| Formula | Symmetry | System | Functional | Energy of formation [eV per atom] | experiment |
|---|---|---|---|---|---|
| epsilon-silver vanadium oxide | - | - | HSE06 | -2.0 | - |
| CoMnP<sub>2</sub> | Pmc2<sub>1</sub>, no. 26 | - | r²SCAN | -0.5 | - |
| ZrLuN<sub>2</sub> | R-3m, no. 166 | - | r²SCAN | -2.0 | - |
| Zr4MoC4 | I4/m | - | r²SCAN | -0.8 | - |
| Ba<sub>2</sub>NaO | Cmme, no. 67 | - | r²SCAN | -1.4 | - |
| ZnV<sub>3</sub> | Pm-3n, no. 223 | - | r²SCAN | 0.0 | - |
| hexagonal MnNiGa | P63/mmc | - | r²SCAN | -0.4 | - |
| SnCu<sub>2</sub>Te<sub>2</sub>S | Imm2, no. 44 | - | PBEsol | -0.2 | - |
| In<sub>6</sub>Se<sub>3</sub>S<sub>2</sub> | P2<sub>1</sub>/m, no. 11 | - | r²SCAN+rVV10 | -0.5 | - |
| Ti<sub>2</sub>PbO<sub>6</sub> | C2/m, no. 12 | - | r²SCANh | -2.5 | - |
| Co<sub>3</sub>Lu<sub>2</sub>B<sub>6</sub> | Cmmm, no. 65 | - | r²SCAN | -0.5 | - |
| Ni<sub>2</sub>BiBP<sub>2</sub>O<sub>10</sub> | P2<sub>1</sub>/m, no. 11 | - | r²SCAN+U | -2.1 | - |
| In<sub>4</sub>Co<sub>2</sub>Sc<sub>3</sub> | P-6, no. 174 | - | r²SCAN | -0.4 | - |
| Li<sub>3</sub>Bi<sub>5</sub>P<sub>6</sub>O<sub>24</sub> | P1, no. 1 | - | r²SCAN+rVV10 | -2.2 | - |
| In<sub>5</sub>Mg<sub>6</sub>Sr<sub>3</sub> | Immm, no. 71 | - | r²SCAN | -0.4 | - |
| CuPt-ordered In2SbAs | R3m | - | r²SCAN+rVV10 | -0.3 | - |
| L12 FePd3 | Pm-3m | - | r²SCAN | -0.2 | formation enthalpy = -63.99 kJ/mol (high-temperature direct synthesis calorimetry) |
| Sc<sub>3</sub>GeN<sub>2</sub> | P2<sub>1</sub>/m, no. 11 | spin-unpolarized | r²SCAN | -1.5 | - |
| SnHgAg<sub>2</sub>Se<sub>3</sub>S | Cm, no. 8 | - | r²SCAN+rVV10 | -0.3 | - |
| ZnCd<sub>4</sub>Se<sub>5</sub> | R3m, no. 160 | - | r²SCAN+rVV10 | -0.7 | - |
| Bi<sub>2</sub>Ge<sub>2</sub>S<sub>5</sub> | P-3m1, no. 164 | - | optB86b-vdW | -0.3 | - |
| RuBiO<sub>4</sub> | P2<sub>1</sub>/c, no. 14 | - | r²SCAN | -1.2 | - |
| ZnLi<sub>2</sub>SiSe<sub>4</sub> | I-4, no. 82 | - | r²SCAN+rVV10 | -1.0 | - |
| CuSrNa | P-3m1, no. 164 | - | r²SCAN | 0.0 | - |
| Ga<sub>7</sub>Rb | R-3m, no. 166 | - | r²SCAN | -0.1 | - |
| Hf<sub>3</sub>Si | P4<sub>2</sub>/n, no. 86 | - | r²SCAN | -0.6 | - |
| Pt5Ga3 | Cmmm | - | r²SCAN | -0.6 | - |
| alpha-quartz-type beryllium difluoride | - | - | r²SCAN | -3.5 | formation enthalpy = -1027 kJ/mol (298 K, Kubaschewski thermochemical tables) |
| In<sub>5</sub>Sb<sub>3</sub>S<sub>3</sub> | Pmm2, no. 25 | - | r²SCAN+rVV10 | -0.4 | - |
| AgCaBa | P2<sub>1</sub>/c, no. 14 | - | PBEsol | -0.2 | - |
| BiMg2FeO6 | R3 | - | r²SCAN | -1.9 | - |
| La3NTe3 | Pnma | - | HSE06 | -1.8 | - |